Computed values

In experiments on ZnTe (F-43m), the band gap is 2.26 eV (cubic, 300 K). When sphalerite zinc telluride is calculated with DFT-PBEsol, the computed band gap is 1.26 eV.

When LiPdGa2 in Fm-3m, #225 (at 5 GPa) is calculated with DFT-r2SCAN, the lowest optical phonon at the zone centre (negative if imaginary) is 162.7 cm⁻¹.

We ran EAM (force field) on ZrTaCu2 in P4mm, #99 (at 4 GPa) and found that its volume is 14.9 Å³ per atom.

When rubidium iodide (RbI) in Pm-3m, #221 (on the lattice of CsI) is calculated with DFT-PBE, the mean distance to the nearest neighbour is 4.043 Å and the mean distance from the Rb site to its 8 nearest neighbours is 4.043 Å.

When NiCu2Zn in P4/mmm (+3% uniaxial strain along [001]) is calculated with DFT-PBEsol (remark: doubtful), the mean Fermi velocity is 5.978 10⁵ m/s.

When a sheet of TiZrSe2Te2 (on the lattice of HfZrSe2Te2) is calculated with DFT-PBE, the work function is 5.10 eV.

When TaTiCSi in R3m, #160 is calculated with PET-OMAD-S (machine-learned potential), the formation energy is -0.69 eV per atom.

As measured, CsSnCl1.5Br1.5 (alloy, Pm-3m) has a band gap of 2.26 eV (diffuse reflectance). When Cs2Sn2Cl3Br3 in Cm is calculated with DFT-HSE06, the computed band gap is 0.38 eV.

We ran DFT-PBE on Sr2BiAsO6 in I4/m, #87 (-3% biaxial strain in the (001) plane) and found that its mean electron effective mass is 0.50 electron masses.

When GeHfO3 in Pm-3m, #221 is calculated with SevenNet-l3i5 (machine-learned potential), the shear modulus (Hill average) is 66.97 GPa, the Young's modulus (Hill average) is 177.7 GPa, the elastic constant C11 is 338.0 GPa, the elastic constant C12 is 87.64 GPa, the elastic constant C44 is 42.86 GPa and the Poisson's ratio (Hill average) is 0.327.

We ran RPBE on a sheet of In2SbBr (remark: doubtful) and found that its hole mass (harmonic mean over directions) is 1.090 m_e.

We ran DFT (LDA) on In4NPAs2 in R3m and found that its density of states within about 0.2 eV of the Fermi level is 0.093 states/eV per atom.

When Ca2GdIn2P4 in Pnnm, #58 is calculated with PBE+U, the largest spin moment on one atom is 6.940 μB.

In experiments on CdS (P63mc), the band gap is 2.42 eV (wurtzite, at Γ). We ran PBEsol+D3 on wurtzite cadmium monosulfide in P63mc, #186 and found that its computed band gap is 0.95 eV.

When GeO2 (rutile, P42/mnm) is measured, the band gap is 4.68 eV (10 K, optical absorption). We ran GLLB-SC on germanium(IV) oxide (GeO2) in Pnma, #62 and found that its computed band gap is 5.11 eV.

We ran DFT-PBE on LaYNb2O8 in C2, #5 (+2.25% shear strain between [100] and [010]) and found that its mean electron effective mass is 1.36 electron masses.